When MgMoO4 (magnesium molybdenum oxide) in #63 is calculated with sX-LDA, the calculated minimum direct band gap is 5.257 eV. As measured, MgMoO4 (C2/m) has a band gap of 4.97 eV (single crystal, optical absorption edge).